Formula; Space group; Method; V/N [A^3/atom]; lab value
Ti2Mo2Rh; I4/mmm, tetragonal; PBEsol; 15.0; -
ordered Cd0.8Mg0.2Se0.1S0.1Te0.8; P1, triclinic; HSE06; 33.1; -
KLi2LaI6; R3; BLYP+D3(BJ); 35.8; -
cobalt monosilicide (CoSi); C2/m, monoclinic; LDA; 11.3; -
Zr4CoAg; P4/mcc; MACE-MPA-0 (machine-learned potential); 20.2; -
Al8P5Bi3; Pm; r²SCAN; 24.2; -
Cu3AgP4Se4; Pm, monoclinic; r²SCAN; 20.2; -
LaThPt4Si4; Cmmm, orthorhombic; PBEsol; 17.7; -
Fe8In; C2/m; PET-OMat-S (machine-learned potential); 12.5; -
TiV2Ge2; P4/mbm, tetragonal; PET-OMat-S (machine-learned potential); 14.8; -
Al2OSe2; Imm2, orthorhombic; r²SCAN; 23.1; -
Cd2Zn3S2Se3; Cm; N12; 23.4; -
Y5MoWS12; C2, monoclinic; PBEsol; 22.0; -
scheelite calcium tungsten oxide; -; PBEsol; 12.8; volume 13.02 Å³/atom (298 K, diffraction)
Ti5SiCN3; Imm2, orthorhombic; PBEsol; 10.7; -
NbPtNi4; F-43m, cubic; SevenNet-0 (machine-learned potential); 12.5; -
LiZrPtGa; F-43m, cubic; r²SCAN; 15.7; -
ordered Zn0.25Hg0.75S; P6_3mc, hexagonal; r²SCAN; 24.3; -
Mg3Lu4Co2; P2/m, monoclinic; r²SCAN; 22.3; -
Ba2Ag2SeTeF2; P4mm, tetragonal; HSE06; 23.9; -
Cd4SnSe2Te3; C2, monoclinic; PET-OMAD-S (machine-learned potential); 25.8; -
VMoSi4; Cmme, orthorhombic; HSE06; 12.9; -
Co2CuSn4; R-3m; SevenNet-0 (machine-learned potential); 19.0; -
Cd2ZnSeSTe; Cm, monoclinic; PBEsol; 26.9; -